DFT results

According to r2SCAN meta-GGA, Cr$_{3}$MnZnB$_{5}$ (Cmcm, no. 63) has a bulk modulus of 196 GPa.
According to PBEsol+DMFT at 600 K with a fixed double counting, paramagnetic, SrNi$_{12}$ (I4/mmm, no. 139) (double counting: fixed, kelvin: 600) has a paramagnet's gap by DMFT of 0.0 eV, a mass enhancement by DMFT of 2.5, an electronic heat capacity coefficient γ by DMFT, per formula unit of 213.1 mJ/(mol K²), a paramagnet's largest lasting local moment along one axis by DMFT of 0.4 μB and a largest instantaneous local moment along one axis by DMFT of 1.03 μB.
At the HSE06 hybrid DFT level, BaPa$_{2}$O$_{6}$ (P6$_{3}$/mcm, no. 193) shows a calculated least direct gap of 5.26 eV and a calculated band gap with spin-orbit coupling of 4.92 eV.
According to r2SCAN meta-GGA, Na(BH$_{4}$)$_{2}$ (Fm$\bar{3}$m, no. 225) has a calculated band gap of 0.0 eV.
According to r2SCAN+rVV10, Pb$_{2}$TeCl$_{2}$ (P$\bar{3}$m1, no. 164) has a volume of 31 Å³/atom.
At the r2SCAN meta-GGA level, YTi$_{2}$O$_{4}$ (Cmcm, no. 63) shows a largest atomic moment of 0.22 μB, a magnetisation of 0.00 T and a lead of parallel spins over the best other order of -26 meV per magnetic atom.
At the r2SCAN+rVV10 level, BaNd$_{2}$NiO$_{5}$ (Immm, no. 71) (remark: 4f moments left out) shows a largest atomic moment of 1.54 μB, a magnetisation of 0.00 T and a lead of parallel spins over the best other order of -83 meV per magnetic atom.
In the lab, Ag2SnSe3 (phase not stated) shows a band gap of 0.81 eV (293 K, photoelectric gap, photoconductivity). According to HSE06 hybrid DFT, Ag$_{2}$SnSe$_{3}$ (Cc, no. 9) has a calculated band gap of 1.2 eV.
At the r2SCAN meta-GGA level, RbK2NpO4 (Pmna) shows a calculated band gap of 0.0 eV.
At the r2SCAN meta-GGA level, Hf2Ti2SbAs (P4mm) shows a magnetic moment of 0.0 μB/atom.
Measurements on Fe2Mo3O8 (P63mc) find an optical gap of 1.0 eV (taken as a direct gap, at room temperature, from a Tauc plot of absorption, on a single crystal). According to r2SCAN+U, kamiokite (Fe$_{2}$Mo$_{3}$O$_{8}$) has a calculated least direct gap of 1.58 eV.
In experiments on LuN (Fm-3m), the formation enthalpy is -72.2 kcal/mol (NaCl type). At the r2SCAN meta-GGA level, rocksalt LuN shows a formation energy of -2.1 eV/atom.